DFT results

We ran SevenNet-0 (machine-learned potential) on rhombohedral Cd5Zn2Se7 (space group R3m, no. 160) (remark: without LO-TO splitting) and found that its top zone-centre optical mode is 205 1/cm.
We ran SevenNet-0 (machine-learned potential) on tetragonal Mn7Co (space group I4/mmm, no. 139) (remark: without LO-TO splitting) and found that its top zone-centre optical mode is 287 1/cm.
When tetragonal Ru2Co2Cu (space group I4mm, no. 107) is calculated with PET-OMat-S (machine-learned potential) (remark: without LO-TO splitting), the top zone-centre optical mode is 260 1/cm.
We ran PET-OMat-S (machine-learned potential) on InAl2NAs2 (space group P3m1) (remark: without LO-TO splitting) and found that its top zone-centre optical mode is 672 1/cm.
When monoclinic Cd4SSe2Te (space group P2/m, no. 10) is calculated with PET-OMAD-S (machine-learned potential) (remark: without LO-TO splitting), the top zone-centre optical mode is 180 1/cm.
When monoclinic LiCe2OsO6 (space group P21/c, no. 14) is calculated with SevenNet-0 (machine-learned potential) (remark: without LO-TO splitting), the top zone-centre optical mode is 536 1/cm.
When tetragonal LuFe2CoC (space group P4/mmm, no. 123) is calculated with SevenNet-l3i5 (machine-learned potential) (remark: without LO-TO splitting), the top zone-centre optical mode is 443 1/cm.
When tetragonal MnFeHfSn2 (space group I-4m2, no. 119) is calculated with GGA-PBEsol (remark: without LO-TO splitting), the top zone-centre optical mode is 247 1/cm.
When orthorhombic SiSe2 (space group Ibam, no. 72) ((001) plane strained biaxially by +3%) is calculated with MACE-MPA-0+D3(BJ) (machine-learned potential) (remark: without LO-TO splitting), the top zone-centre optical mode is 455 1/cm. When unstrained SiSe2 (bulk chain structure of edge-sharing tetrahedra, Ibam) is measured, the highest zone-centre phonon is 515 cm⁻¹ (Raman).
We ran GGA-PBEsol on monoclinic CdSiO3 (space group P21/c, no. 14) (under uniaxial strain of -2% in the [010] direction) (remark: without LO-TO splitting) and found that its top zone-centre optical mode is 1132 1/cm.
When Cs2CdSe2 (space group Ibam) is calculated with SevenNet-0+D3(BJ) (machine-learned potential) (remark: without LO-TO splitting), the top zone-centre optical mode is 151 1/cm.
When C3H3BrN2O3 (space group P21/m) is calculated with MACE-MPA-0+D3(BJ) (machine-learned potential) (remark: without LO-TO splitting), the top zone-centre optical mode is 3070 1/cm.
When hexagonal NbCo3B2 (space group P6/mmm, no. 191) is calculated with GGA-PBEsol (remark: without LO-TO splitting), the top zone-centre optical mode is 746 1/cm.
When tetragonal Hf3VRh4 (space group I4/mmm, no. 139) is calculated with PET-OMat-S (machine-learned potential) (remark: without LO-TO splitting), the top zone-centre optical mode is 185 1/cm.
We ran GGA-PBEsol on tetragonal CsRbOsCl4Br2 (space group I-4m2, no. 119) (remark: without LO-TO splitting) and found that its top zone-centre optical mode is 330 1/cm.
When cubic TaNiAgAl (space group F-43m, no. 216) is calculated with EAM (force field) (remark: without LO-TO splitting), the top zone-centre optical mode is 244 1/cm.
We ran PET-OMat-S (machine-learned potential) on orthorhombic V4Al (space group Fmmm, no. 69) (remark: without LO-TO splitting) and found that its top zone-centre optical mode is 313 1/cm.
We ran GGA-PBEsol on Zn5MnPt6 (space group Immm) (remark: not the ground state; without LO-TO splitting) and found that its top zone-centre optical mode is 235 1/cm.
We ran PET-OMat-S (machine-learned potential) on orthorhombic Ti2TaAl3 (space group Cmmm, no. 65) (remark: without LO-TO splitting) and found that its top zone-centre optical mode is 303 1/cm.
When BaSrHf2O6 (space group R3m) is calculated with SevenNet-0 (machine-learned potential) (remark: without LO-TO splitting), the top zone-centre optical mode is 809 1/cm.
We ran GGA-PBEsol on tetragonal Ti2Cu2GeSiSb2 (space group P-4m2, no. 115) (remark: without LO-TO splitting) and found that its top zone-centre optical mode is 298 1/cm.
We ran PET-OMat-S (machine-learned potential) on monoclinic GaAl3BN5 (space group Cm, no. 8) (remark: without LO-TO splitting) and found that its top zone-centre optical mode is 889 1/cm.
When Ru9Rh (space group P-6m2) is calculated with SevenNet-0 (machine-learned potential) (remark: without LO-TO splitting), the top zone-centre optical mode is 248 1/cm.
We ran HSE on monoclinic BaMg2Si2O7 (space group C2/c, no. 15) ((001) plane strained biaxially by +4.5%) (remark: doubtful; without LO-TO splitting) and found that its top zone-centre optical mode is 1064 1/cm.
When tetragonal Mg2TaPt4Si3 (space group P-4m2, no. 115) is calculated with GGA-PBEsol (remark: without LO-TO splitting), the top zone-centre optical mode is 472 1/cm.
We ran PET-OMat-S (machine-learned potential) on rhombohedral Mg2Mn2S3Te (space group R3m, no. 160) (remark: without LO-TO splitting) and found that its top zone-centre optical mode is 355 1/cm.
When SnGe2STe2 (space group Imm2) is calculated with PET-MAD-S 1.6 (machine-learned potential) (remark: without LO-TO splitting), the top zone-centre optical mode is 217 1/cm.
When orthorhombic BiVSe4 (space group Pnna, no. 52) is calculated with SevenNet-l3i5 (machine-learned potential) (remark: without LO-TO splitting), the top zone-centre optical mode is 237 1/cm.
When orthorhombic AgCuAuSn (space group Pmmm, no. 47) is calculated with SG4 (remark: without LO-TO splitting), the top zone-centre optical mode is 169 1/cm.
When CaLi4As2 (space group R-3m) is calculated with SevenNet-0 (machine-learned potential) (remark: without LO-TO splitting), the top zone-centre optical mode is 376 1/cm.
When cubic La3RuPb (space group Pm-3m, no. 221) is calculated with GGA-PBEsol (remark: without LO-TO splitting), the top zone-centre optical mode is 128 1/cm.
We ran PET-OMat-S (machine-learned potential) on monoclinic Co4Pd3Mn2 (space group C2/m, no. 12) (remark: without LO-TO splitting) and found that its top zone-centre optical mode is 243 1/cm.